DFT results

Pt2GeSi [P21/m] was studied in PBEsol+SOC, where its computed bandgap energy equals 0.00 eV.
Within PBE, orthorhombic RuZr2NbN4 [No. 65] is found to have an electronic DOS in a window of about ±0.2 eV centered on the Fermi energy of 0.721 states/eV per atom.
rock-salt BiSe was studied in r2SCAN, where its computed bandgap energy equals 0.00 eV.
Within PBE, tetragonal Tl2Cd2CuO6 [No. 139] is found to have a cell volume per atom of 14.1 Å3/atom.
Nb3Al5 [Pmmm] was studied in PBEsol, where its density equals 5.356 g/cm3, its mean distance to the closest neighbouring atom equals 2.747 Å, its a-axis lattice constant equals 3.839 Å, its b-axis lattice constant equals 4.023 Å, its unit cell dimension c equals 8.303 Å and its mean distance between the niobium site and the 12 closest atoms equals 2.845 Å.
Ba-122 (BaFe2As2) (-2.25% (110) biaxial strain, out-of-plane dimension fixed) was studied in PBE (remark: doubtful), where its mean distance to the closest neighbouring atom equals 2.508 Å, its shortest As nearest-neighbour distance equals 2.303 Å and its maximum first-shell bond length around arsenic equals 2.303 Å.
Within r²SCAN+D3(BJ), Ge4SSe7 [C2] (+0.5% biaxial strain in the (010) plane) is found to have an electron effective mass of 1.41 mₑ.
trigonal SbI3 [No. 162] was studied in LDA, where its cell volume per atom equals 38.1 Å3/atom. In experiments on SbI3 (R-3), the volume is 42.20 Å³/atom (diffraction).
4H-Ge was studied in SevenNet-0 (machine-learned potential), where its cell volume per atom equals 23.8 Å3/atom. In experiments on Ge (Fd-3m), the volume is 22.63 Å³/atom (diffraction).
Within PBEsol, tetragonal K2HgO2 [No. 139] (+0.5% axial strain in the [110] direction) is found to have a total (electronic + ionic) dielectric constant of 6.6.
Within PET-OMat-S (machine-learned potential), GeSi7 [R3m] (-1.5% uniaxial strain along [0001]) is found to have a ΔE vs. the undeformed cell of 2.498 meV atom⁻¹ and a uniaxial stress (tension positive) of -2.574 GPa.
Within EAM (force field), Co3Pd2 [C2/m] (remark: without LO-TO splitting) is found to have a top zone-centre optical mode of 244 cm^-1.
Within PBE+D3(BJ), hexagonal VReS2Te2 [No. 187] ((0001) in-plane biaxial strain of +0.75%) is found to have a computed bandgap energy of 0.00 eV.
Within PBEsol, rhombohedral Zr2NO [No. 166] (at a pressure of 10 GPa) is found to have an a-axis lattice constant of 3.176 Å, a unit cell dimension c of 15.62 Å, a density of 7.758 g/cm3, a mean distance to the closest neighbouring atom of 2.228 Å, a shortest O nearest-neighbour distance of 2.293 Å and a maximum first-shell bond length around oxygen of 2.293 Å.
Within SevenNet-0 (machine-learned potential), monoclinic ZrGe3O8 [No. 10] is found to have a cell volume per atom of 10.6 Å3/atom.
rhombohedral ordered RuGe0.75Si0.25 [No. 146] ((0001) in-plane biaxial strain of +2%) was studied in PBEsol, where its cell volume per atom equals 14.2 Å3/atom.